First-principles data

Calculations on KBeSb (space group P-6m2) with PET-MAD-S 1.6+D3(BJ) (machine-learned potential) yield an average volume per atom of 27.1 Å^3/atom.
Calculations on BaCa8As5P (space group P1) with DFT (PBEsol) yield an average volume per atom of 28.7 Å^3/atom.
Calculations on La₃YBi₄ (space group No. 65) (applied [100]–[001] shear of +6.75%) with vdW-DF-cx yield an average DOS within approximately ±0.2 eV of the Fermi level of 0.148 states/eV per atom, an E_strain of 31.26 meV atom⁻¹ and a tangential stress of 4.334 GPa.
Calculations on SnSiGe₃ (space group No. 12) with PET-OMAD-S (machine-learned potential) yield a polycrystalline longitudinal sound velocity of 4.575 km s⁻¹, a shear sound speed (polycrystalline) of 2.547 km s⁻¹ and an elastic-constant Debye temperature TD of 291.8 K.
Calculations on MgHgO₂ (space group No. 15) with DFT (PBEsol) yield a lowest q = 0 optical phonon frequency ν_opt (minus sign if imaginary) of 41.04 cm-1.
With rev-vdW-DF2, we obtain for TaSnSSe₃ (space group No. 156) a lowest q = 0 optical phonon frequency ν_opt (minus sign if imaginary) of 22.86 cm-1.
With DFT (PBEsol), we obtain for MgScCu₄ (space group No. 216) (uniaxial [111] strain of -2%) (remark: without LO-TO splitting) a highest phonon wavenumber at q = 0 (without LO–TO splitting) of 318 cm-1.
With PET-MAD-S 1.6 (machine-learned potential), we obtain for CsRbGeCl₄ (space group No. 107) an average volume per atom of 33.0 Å^3/atom.
Calculations on MnRuAuAl (space group No. 216) with r2SCAN meta-GGA yield a magnetic moment per atom of 1.23 μB per atom.
With HSE06 hybrid DFT, we obtain for SrZnO₂ (strontium zinc oxide) (space group No. 166) (under 6 GPa pressure) a computed energy band gap of 4.01 eV. Measurements on SrZnO2 (Pnma) find a band gap of 3.95 eV (nanostructure, optical absorption edge).
Calculations on Sr2N2Cl (space group C2/c) with r2SCAN meta-GGA yield an average DOS within approximately ±0.4 eV of the Fermi level of 0.387 states/eV per atom.
Calculations on ZrSn₂S₅Se (space group No. 156) (under biaxial strain of +1.6% in the (0001) plane, other dimensions fixed) with r²SCAN+D3(BJ) yield a computed energy band gap of 1.22 eV.
Calculations on ZrNiCuAl (space group No. 164) with DFT-LDA (remark: doubtful: it includes the strain energy of another functional's geometry) yield a total energy with respect to the F4̄3m structure of -8.90 meV atom⁻¹.
With HSE06 hybrid DFT, we obtain for TlPSSe₂ (space group No. 71) (in the unit cell of CsPSSe₂) (remark: without LO-TO splitting) a highest phonon wavenumber at q = 0 (without LO–TO splitting) of 527 cm-1.
Calculations on Mg₃CoMn₆O₁₆ (space group No. 156) with BEEF-vdW (remark: not the ground state) yield a magnetic moment per atom of 0.81 μB per atom.
With PBEsol+D3(BJ), we obtain for PF3 (space group Ama2) (at 0.5 GPa) a lowest q = 0 optical phonon frequency ν_opt (minus sign if imaginary) of 76.98 cm-1.
Calculations on InGa₃P₃Sb (space group No. 156) with r²SCAN+rVV10 yield a formation energy per atom of -0.32 eV per atom.
With HSE06 hybrid DFT, we obtain for NiNb (space group P21/m) (remark: without LO-TO splitting) a highest phonon wavenumber at q = 0 (without LO–TO splitting) of 263 cm-1.
Calculations on SiGeO₄ (space group No. 1) (under 2 GPa pressure) with r2SCAN meta-GGA yield an average volume per atom of 12.3 Å^3/atom.
Calculations on RbMgTlF₄ (space group No. 107) ((001) plane strained biaxially by +2.4%) with DFT-LDA yield an E_strain of 5.361 meV atom⁻¹ and a mean in-plane stress σ∥ (positive = tensile) of 2.581 GPa.
Calculations on Sr₃PBr₃ (space group No. 221) with PBEsol+D3(BJ)-ATM yield a hole effective mass (harmonic mean over directions) of 0.358 m_e, an arithmetic mean of the Voigt and Reuss shear moduli of 22.67 GPa, a Hill Young's modulus EH of 56.62 GPa, a stiffness matrix element C11 of 96.56 GPa and a stiffness matrix element C12 of 8.07 GPa.
Calculations on NaGaSiO₄ (space group No. 82) with MS1 yield a formation energy per atom of -2.38 eV per atom.
With PBEsol+U, we obtain for Sr₂ZnO₃ (space group No. 44) (in the unit cell of Sr₂CdO₃) a computed direct gap Eg,dir of 1.745 eV.
Calculations on Mn₂AlPd₉ (space group No. 164) with PBEsol+SOC (remark: doubtful: it includes the strain energy of another functional's geometry) yield an excess enthalpy over a mechanical mixture of Pm3̄m MnPd₃ and Pm3̄m AlPd₃ of -2.332 meV atom⁻¹.
Calculations on Fr₂CuAgS₄ (space group No. 38) with HSE06 hybrid DFT yield a computed energy band gap of 1.68 eV.
Calculations on Li2Ga2Se3Te (space group C2) (+2% biaxial strain in the (010) plane) with DD-r²SCANH+SOC yield a computed energy band gap of 3.21 eV.
With HSE06+D3(BJ), we obtain for HfSn₃S₃Se₅ (space group No. 156) a formation energy per atom of -0.79 eV per atom.
Calculations on Cs3Li2I5 (space group Imm2) with DFT (PBEsol) yield a formation energy per atom of -1.58 eV per atom.
With r2SCAN meta-GGA, we obtain for CdY2Ag (space group P4/mmm) (+2.4% biaxial strain in the (001) plane) a lowest q = 0 optical phonon frequency ν_opt (minus sign if imaginary) of 71.66 cm-1.
Calculations on Sn3Si7 (space group I-4m2) (-1.5% uniaxial strain along [110]) with DFT (PBEsol) (remark: doubtful: the average over energy may be far from the value at the Fermi level itself, and can even change the other way) yield an average DOS within approximately ±0.2 eV of the Fermi level of 0.159 states/eV per atom.
With HSE06 hybrid DFT, we obtain for Au₂In₃Ag (space group No. 115) a computed energy band gap of 0.00 eV.
Calculations on Ag₂CdGeS₄ (space group No. 121) (in the unit cell of Ag₂CdSnS₄) with HSE06 hybrid DFT yield a computed direct gap Eg,dir of 1.587 eV. In the lab, unstrained Ag2CdGeS4 (orthorhombic, Pna2_1, Pna21) shows a band gap of 2.32 eV.